Computed values

crystal	symmetry	case	theory	remark	result	measured
TiNb3C2N2	I4/mmm	(100) surface, 8.8 Å film	optB88-vdW	-	work function Φ 3.41 eV	-
Al4NiPt2Ru	I4/mmm, tetragonal	-	PBEsol	-	near-Fermi-level density of states (DOS, window half-width ≈ 0.4 eV) 0.334 states/eV per atom	-
La2AgAuGa4	Amm2	-	r2SCAN	-	bulk modulus K 78 GPa	-
ordered Zr0.25Ti0.75Se2	-	neutral Zr_Ti in a sheet, 36-atom supercell, referenced to the pure elements	HSE06	doubtful: it includes the strain energy of another functional's geometry	defect formation energy -0.76 eV	-
ordered Cd0.75Zn0.25Se0.75Te0.25 (010) surface	Cm, monoclinic	slab thickness = 4.3 Å	r2SCAN	-	E_vac − E_CBM 3.41 eV	-
In2PdSc (110) surface	C2/m, monoclinic	slab thickness = 11.2 Å	HSE12	doubtful: it includes the strain energy of another functional's geometry	E_surf 1.11 J m-2	-
Pb2SeTe	P4/nmm	(110) surface, 9.4 Å film	HSE06	-	calculated minimum vertical band gap 1.140 eV	bulk PbSe0.5Te0.5 (alloy, Fm-3m): band gap 0.3 eV (300 K, optical gap)
Sr3MgIn	Cmcm	(001) surface, 11.5 Å film	r²SCAN+SOC	doubtful: it includes the strain energy of another functional's geometry	E_surf 0.50 J m-2	-
NbWMoSe6	Cm	sheet, 2 layers	r²SCAN+D3(BJ)-ATM	doubtful: the average over energy may be far from the value at the Fermi level itself, and can even change the other way	near-Fermi-level density of states (DOS, window half-width ≈ 0.2 eV) 0.444 states/eV per atom	-
TlSe-type In0.5Ga0.5Te	-	I_Te, 1 out of 16	r2SCAN	-	lattice constant a 8.653 angstrom; c-axis length 6.730 angstrom; doped-site bond distance d_avg, averaged over the 2 nearest neighbours 2.789 angstrom; volumetric strain based on volume per atom 1.722 %	-
At2Hg	P42/nmc, tetragonal	Li_Hg, 1 out of 8	r²SCAN+D4	-	substitution energy E_sub -1.02 eV	-
GeO	Pmn21, orthorhombic	nanosheet, 1 monolayer	r²SCAN+rVV10	-	formation energy -1.14 eV atom⁻¹	-
LiBeN	P21/c	(001) surface, 4.7 Å film	r²SCAN+D3(BJ)-ATM	-	E_vac − E_CBM 3.63 eV	-
Co2InSn2Pb	Cmmm	-	SevenNet-l3i5 (machine-learned potential)	-	bulk modulus K 87 GPa	-
Al2SeSi	I-42d, tetragonal	Ge_Si, 1 out of 8	PBEsol	-	substitution energy E_sub -0.24 eV	-
Ru3W (100) surface	I4/mmm, tetragonal	slab thickness = 5.7 Å	PBEsol	-	near-Fermi-level density of states (DOS, window half-width ≈ 0.2 eV) 1.214 states/eV per atom	-